First-principles data

* YTlGeBr6 (space group P312), (11-20) surface, 10.8 Å film: mBEEF ionization energy 6.94 eV
* TiMo2Al2 (space group P4/mbm): r2SCAN-L near-Fermi-level density of states (DOS, window half-width ≈ 0.4 eV) 0.409 states/eV per atom
* VNbSi (space group Pnma): r²SCAN near-Fermi-level density of states (DOS, window half-width ≈ 0.4 eV) 0.424 states/eV per atom
* Ni2RhNb (space group Pmmn), Ru_Rh defect, site fraction 1/8: HSE06 substitutional energy 0.54 eV
* AgYCa2Se4 (space group P2/m): PBEsol bulk modulus B_0 60 GPa
* CsC2N5(001) slab (space group C2/c), 6.0 Å thick film: PBEsol ionization energy 6.56 eV
* IrIn2 (space group Fm-3m), (110) surface, 8.9 Å film: PET-OMat-S (machine-learned potential) surface energy γ 0.92 J/m2
* V2MgO6(001) slab (space group C2/c), 8.1 Å thick film: r2SCAN+rVV10 ionization energy 8.57 eV
* InHS (space group P-1), neutral In vacancy, 24-atom cell, from the pure elements: MACE-MPA-0 (machine-learned potential) (remark: doubtful: it includes the strain energy of another functional's geometry) defect formation energy 1.88 eV
* WHf3C4 (space group C2/m): r2SCAN-L near-Fermi-level density of states (DOS, window half-width ≈ 0.2 eV) 0.291 states/eV per atom
* AlCu2Ag (space group P4mm): r2SCAN+D3(BJ)+SOC near-Fermi-level density of states (DOS, window half-width ≈ 0.2 eV) 0.265 states/eV per atom, mean Fermi speed 10.77 10⁵ m/s
* Ru2SmGe2 (space group I4/mmm): r²SCAN volume 18.4 Å³/atom [measured: volume 17.76 Å³/atom (diffraction)]
* GaCu3La2Ge4 (space group P-4m2), Cu_Ge× defect (site 1 of 3), simulation box of 30 atoms: r²SCAN mean radial shift ⟨Δr⟩ of the defect's first neighbours (negative if inward) 0.016 Å, largest displacement magnitude among host-lattice atoms 0.131 Å
* RhYMg(010) slab (space group Pnma), 8.1 Å thick film: r²SCAN (remark: doubtful) near-Fermi-level density of states (DOS, window half-width ≈ 0.2 eV) 0.502 states/eV per atom
* CrMo7N8 (space group P3m1), F_N defect (site 4 of 4), 12.5% F doping: HSE12s near-Fermi-level density of states (DOS, window half-width ≈ 0.4 eV) 0.306 states/eV per atom
* ScAgZnAl (space group F-43m), Sn substituting for Al, 1 in 8: WC near-Fermi-level density of states (DOS, window half-width ≈ 0.4 eV) 0.349 states/eV per atom
* CuSO4 (space group P-42c), N_O defect, site fraction 1/16: vdW-DF (remark: doubtful: it includes the strain energy of another functional's geometry) substitutional energy 2.98 eV
* Ni3GaTe2 (space group P63/mmc), sheet, 4 layers: rev-vdW-DF2 WF 4.47 eV
* AuTaHf(100) slab (space group P4/nmm), 6.9 Å thick film: r2SCAN+SOC (remark: doubtful: it includes the strain energy of another functional's geometry) surface energy γ 2.38 J/m2
* Bi5Ba2As (space group Cm): MACE-MPA-0 (machine-learned potential) bulk modulus B_0 29 GPa
* orthorhombic TiLaO3(100) slab (space group Pnma), 11.2 Å thick film: PBEsol surface energy γ 1.24 J/m2
* ULi4O5(110) slab (space group I4/m), 14.2 Å thick film: HSE06 mean NN distance 1.978 Å, slab thickness d between the centres of the outermost atoms 12.80 Å, shortest interatomic distance 1.853 Å
* InIr4Ca2Ge3 (space group P-4m2): PET-OMAD-S (machine-learned potential) bulk modulus B_0 134 GPa
* In3NiRh2Mg3(10-10) slab (space group P-62m), 19.6 Å thick film: SevenNet-l3i5 (machine-learned potential) surface energy γ 0.81 J/m2
* ordered AlP0.6As0.4(100) slab (space group C2), 8.8 Å thick film: PBEsol electron affinity χ 4.72 eV
* Sn3GaLa4 (space group Pmm2), Pb_Ga defect, site fraction 1/4: r²SCAN substitutional energy -0.25 eV
* ZnMgSr(100) slab (space group P4/nmm), 9.0 Å thick film: r²SCAN mean NN distance 2.963 Å, slab thickness d between the centres of the outermost atoms 6.870 Å, shortest interatomic distance 2.799 Å
* beta-Pu2O3(10-11) slab, 8.5 Å thick film: MACE-MPA-0 (machine-learned potential) surface energy γ 0.83 J/m2
* Au2Ag (space group I4/mmm), (001) surface, 6.1 Å film: optB86b-vdW (remark: doubtful: it includes the strain energy of another functional's geometry) surface energy γ 1.15 J/m2
* In5Ag (space group I4/mcm), Sn_In defect (9-fold site), site fraction 1/20: PBEsol (remark: doubtful) substitutional energy 0.08 eV
* InPt2Ca2 (space group C2/c), Ni_Pt defect, 25% Ni doping: r²SCAN unit-cell edge length a 9.986 Å, cell parameter along the b axis 5.685 Å, unit-cell parameter c 8.065 Å, mean dopant-site bond length (CN = 10) 2.960 Å, per-atom volume change ΔV/V_0 -1.933 %
* ordered FeGa0.2Al0.8(110) slab (space group P4/mmm), 4.0 Å thick film: PBEsol calculated E_g 0.00 eV